With HSE06, we obtain for a (001)-oriented film of CrAl2 intermetallic (about 12 Å thick, with Ga for the outermost Al) a magnetic moment of 1.1 μB/atom.
Calculations on the (11-20) surface of RuCo2Ni2Al5 in Cm (4.1 Å film) with r²SCAN yield a magnetic moment of 0.3 μB/atom.
Calculations on the (100) facet of Ni8In intermetallic in #139 (7.6 Å film) with PBEsol yield a magnetic moment of 0.5 μB/atom.
Calculations on the (110) facet of MnCo3B2 (manganese cobalt boride) in #42 (7.2 Å film) with PBEsol yield a magnetic moment of 0.9 μB/atom.
Calculations on the (110) facet of WMnFeAl intermetallic in #216 (8.2 Å film) with r²SCAN (remark: doubtful) yield a magnetic moment of 0.5 μB/atom.
Calculations on the (0001) facet of MnNi3 intermetallic in #194 (8.1 Å film) with HSE06 yield a magnetic moment of 1.6 μB/atom.
With PBEsol, we obtain for the (10-10) surface of Y2Fe3Si in P63/mmc (8.8 Å film) a magnetic moment of 0.8 μB/atom.
Calculations on the (010) facet of ReFeP (rhenium iron phosphide) in #62 (5.6 Å film) with PBEsol yield a magnetic moment of 0.3 μB/atom.
Calculations on orthorhombic bismuth manganese trioxide(100) (5.6 Å film) with PBEsol yield a magnetic moment of 0.8 μB/atom.
With r²SCAN, we obtain for the (11-20) surface of Mn2Co2SiGe in P-6m2 (6.0 Å film) a magnetic moment of 1.4 μB/atom.
Calculations on the (10-10) facet of CsVI3 (cesium vanadium iodide) in #194 (6.9 Å film) with r2SCAN+D3(BJ)-ATM (remark: not the ground state) yield a magnetic moment of 0.6 μB/atom.
With HSE06, we obtain for L12 Pd3Fe(311) (3.5 Å film) (remark: doubtful: the cells may be in different spin or electronic states, so their differences needn't come from the stated change) a magnetic moment of 1.1 μB/atom.
Calculations on SmTl in Pm-3m with r²SCAN yield a magnetic moment of 2.9 μB/atom.
Calculations on the (10-10) facet of WCoGe (tungsten cobalt germanide) in #189 (5.2 Å film) with HSE06 yield a magnetic moment of 0.8 μB/atom.
With HSE06, we obtain for the (100) facet of CrAl4 intermetallic in #87 (9.7 Å film) a magnetic moment of 0.4 μB/atom.
With PBEsol+SOC, we obtain for Pt5Ni in Pm a magnetic moment of 0.2 μB/atom.
Calculations on NaNiO2 in P21/c with r2SCAN+rVV10 yield a magnetic moment of 0.2 μB/atom.
With HISS, we obtain for the (001) facet of FeCo2 intermetallic in #12 (7.9 Å film) a magnetic moment of 2.3 μB/atom.
Calculations on Ta2CrSe6 (tantalum chromium selenide) in #12 with LDA yield a magnetic moment of 0.3 μB/atom.
Calculations on GdTiO3 in Pnma with PBEsol (remark: doubtful) yield a magnetic moment of 1.2 μB/atom. Measurements on it find a saturation moment per atom of 1.216 μB (single crystal, 5 K, vibrating-sample magnetometry at 9 T).
With HISS, we obtain for a (110) film of PdNi4 (about 9 Å thick ({100} on the underlying cubic axes)) (remark: doubtful: the run may have ended in a false, metastable or unconverged electronic or spin state) a magnetic moment of 0.8 μB/atom.
Calculations on MnNiSe4 in C2/m with r2SCAN+rVV10 yield a magnetic moment of 0.5 μB/atom.
Calculations on the (010) facet of Sr2UCu2S5 (strontium uranium copper sulfide) in #12 (7.8 Å film) with r²SCAN yield a magnetic moment of 0.2 μB/atom.
Calculations on a (0001)-oriented film of TiCo3 intermetallic (about 8 Å thick, with Mn for the outermost Ti) with BEEF-vdW yield a magnetic moment of 1.1 μB/atom.